With GGA-PBE, we obtain for a nanosheet of Hf3ZrSe4Te4 (strained -3% along both in-plane axes) (remark: doubtful) a work function Φ of 4.85 eV. Calculations on ordered CdS0.75Se0.25 (No. 12) (-1.5% (001) biaxial strain) with r²SCAN yield a longest Se bond length in the first coordination shell of 2.819 Å and a (001) out-of-plane strain of 1.301 %. Calculations on ordered Sn0.1Si0.4Ge0.5 (No. 44) (-2% (001) biaxial strain) with GGA-PBEsol yield a strain energy Es of 8.311 meV atom⁻¹ and an average in-plane normal stress (+ tensile, − compressive) of -2.851 GPa. With GGA-PBE, we obtain for NbTa5C6 (niobium tantalum carbide) (No. 164) a DOS near EF (about ±0.4 eV) of 0.328 states/eV per atom. With rev-vdW-DF2, we obtain for ScB2P3 (No. 63) a volume per atom of 14.1 Å³ per atom. Calculations on a nanosheet of AlIn4GaSe6 (aluminum indium gallium selenide) with GGA-PBEsol (remark: doubtful) yield a conduction band minimum below the vacuum level of 4.44 eV. Calculations on ordered Hf0.8Zr0.2N (No. 166) with AM05 yield a formation energy of -2.05 eV/atom. With rSCAN, we obtain for AgNaF2 (silver sodium fluoride) (No. 166) (remark: doubtful: it includes the strain energy of another functional's geometry) a formation energy of -2.04 eV/atom. With Tersoff (force field), we obtain for ordered Ge0.625Si0.375 (No. 8) (uniaxially strained by -1% along [010]) a volume per atom of 21.5 Å³ per atom. Calculations on NaCuSe (sodium copper selenide) (No. 129) (+2.4% biaxial strain in (110), no Poisson relaxation) with mBJ yield a calculated electronic band gap of 1.19 eV. Calculations on V2O5 (Pbam) (at 10 GPa) with GGA-PBEsol (remark: doubtful) yield a me* of 0.84 m_0. With PET-MAD-S 1.6 (machine-learned potential), we obtain for a sheet of HfSTe (+0.5% biaxial strain in its plane) a softest optical mode frequency at q = 0 (negative if unstable) of 95.69 cm⁻¹. Calculations on rock-salt tin(II) selenide (No. 225) (+1.6% (001) biaxial strain) with GGA-PBE yield a volume per atom of 29.0 Å³ per atom. When unstrained SnSe (Fm-3m) is measured, the volume is 27.27 Å³/atom (diffraction). Calculations on WSO6 (No. 123) with GGA-PBE yield a formation energy of -0.90 eV/atom. With CHGNet 0.3.0 (machine-learned potential), we obtain for MnFe4 intermetallic (No. 139) (+2% (001) biaxial strain) (remark: doubtful: it relaxed to a cell whose proportions differ from the given one's by over 8%) a strain energy Es of 0.918 meV atom⁻¹ and an average in-plane normal stress (+ tensile, − compressive) of 0.550 GPa. With MACE-MPA-0 (machine-learned potential), we obtain for LiAg2Al intermetallic (No. 123) a volume per atom of 16.1 Å³ per atom. In the lab, LiAg2Al (Fm-3m) shows a volume of 15.74 Å³/atom (diffraction).